Calculated properties

Within r2SCAN, orthorhombic MgCd2SSe2 [Cmc21, orthorhombic] is found to have a volume of 27 Å³/atom.
Within MACE-MPA-0 (machine-learned potential), BaFe2C2 [I4/mmm] (-1.5% biaxial strain in the (001) plane) is found to have a volume of 14 Å³/atom.
Within PBEsol, trigonal BeZn5S4Te2 [P3m1, trigonal] is found to have a volume of 21 Å³/atom.
Within PBEsol, tetragonal KRb3Pt2H4 [P-4m2, tetragonal] is found to have a volume of 25 Å³/atom.
Within SCAN+rVV10, trigonal MgZn2O3 [P3m1, trigonal] (at a pressure of 10 GPa) is found to have a volume of 11 Å³/atom.
Within r2SCAN, half-Heusler ZrRhSb is found to have a volume of 21 Å³/atom.
tetragonal Nb2ReZn [P4/mmm, tetragonal] was studied in PET-OMat-S (machine-learned potential), where its volume equals 17 Å³/atom.
In experiments on Ga2O3 (C2/m), the volume is 10.44 Å³/atom (273 K, diffraction). Rh2O3(II)-type Ga2O3 was studied in r2SCAN+rVV10, where its volume equals 9 Å³/atom.
tetragonal ZrAg2Ga [I4/mmm, tetragonal] was studied in PET-OMAD-S (machine-learned potential), where its volume equals 18 Å³/atom.
rhombohedral KIrS2 [R-3m, rhombohedral] was studied in PET-OMat-S (machine-learned potential), where its volume equals 24 Å³/atom.
Within PET-OMat-S (machine-learned potential), trigonal Y3AsTe2 [P-3m1, trigonal] (+1.5% biaxial strain parallel to (0001)) is found to have a volume of 28 Å³/atom.
Within PBEsol, tetragonal Cu4ZrS4 [I-42m, tetragonal] (-0.8% biaxial strain parallel to (110)) is found to have a volume of 18 Å³/atom.
Within HSE06, cubic AlNbO4 [F-43m, cubic] is found to have a volume of 23 Å³/atom.
Within optB88-vdW, Hf2TiSSe5 [Cm] (at 6 GPa) is found to have a volume of 22 Å³/atom.
tetragonal Ba2ScO3Cl [P4/nmm, tetragonal] was studied in BEEF-vdW, where its volume equals 19 Å³/atom.
In experiments on Cs2SiP2 (Ibam), the volume is 32.66 Å³/atom (diffraction). Within PBEsol, orthorhombic Cs2SiP2 [Ibam, orthorhombic] is found to have a volume of 32 Å³/atom.
Within vdW-DF2, orthorhombic SnS2 [Pnnm, orthorhombic] is found to have a volume of 29 Å³/atom.
Within optB88-vdW, orthorhombic IF [Cmcm, orthorhombic] (remark: doubtful: it relaxed to a cell whose proportions differ from the given one's by over 8%) is found to have a volume of 28 Å³/atom.
Within LDA, TiRh7 [Fm-3m] (+2% biaxial strain in the (001) plane) is found to have a volume of 14 Å³/atom.
In4AsP3 [Pm-3m] was studied in OFR2, where its volume equals 21 Å³/atom.
Within r2SCAN+SOC, orthorhombic TiV2Ga3 [Cmmm, orthorhombic] (+1.2% uniaxial strain parallel to [010]) is found to have a volume of 14 Å³/atom.
As measured, CdO (Fm-3m) has a volume of 12.95 Å³/atom (diffraction). Within LDA, cubic CdO [Fm-3m, cubic] is found to have a volume of 13 Å³/atom.
Measurements on MoGe2 (Pnma) find a volume of 15.65 Å³/atom (diffraction). C11b MoGe2 was studied in r2SCAN+SOC, where its volume equals 15 Å³/atom.
Within OFR2, cubic CaYIr4 [F-43m, cubic] is found to have a volume of 18 Å³/atom.
trigonal TaV2SiC4 [P3m1, trigonal] (-2% biaxial strain parallel to (10-10)) was studied in HISS, where its volume equals 11 Å³/atom.
Within PET-MAD-S 1.6+D3(BJ) (machine-learned potential), tetragonal LiCa2NSe [P4/mmm, tetragonal] is found to have a volume of 18 Å³/atom.
rhombohedral BeCdZn2S4 [R3m, rhombohedral] (-3% biaxial strain parallel to (0001)) was studied in PBEsol, where its volume equals 18 Å³/atom.
Experiment gives BaTe (Fm-3m) a volume of 42.62 Å³/atom (diffraction). NaCl-type BaTe was studied in PBEsol, where its volume equals 42 Å³/atom.
cubic CoRh7 [Fm-3m, cubic] was studied in PET-OMat-S (machine-learned potential) (remark: not the ground state), where its volume equals 14 Å³/atom.
Within r2SCAN, tetragonal Al4P3As [P-4m2, tetragonal] (+0.8% uniaxial strain parallel to [100]) is found to have a volume of 21 Å³/atom.
orthorhombic TaPt [Cmcm, orthorhombic] was studied in TM, where its volume equals 16 Å³/atom.
rhombohedral MgLa2SnO6 [R-3, rhombohedral] was studied in r2SCAN, where its volume equals 13 Å³/atom.